Simulation summary

r²SCAN predicts that orthorhombic BrCuSe3 in No. 53 has a calculated smallest direct gap of 1.39 eV.
SCAN gives orthorhombic BaS5Sn2 in No. 56 a mean atomic volume of 25.9 A^3/atom. In experiments on BaS5Sn2 (Pccn), the volume is 25.21 Å³/atom (293 K, diffraction).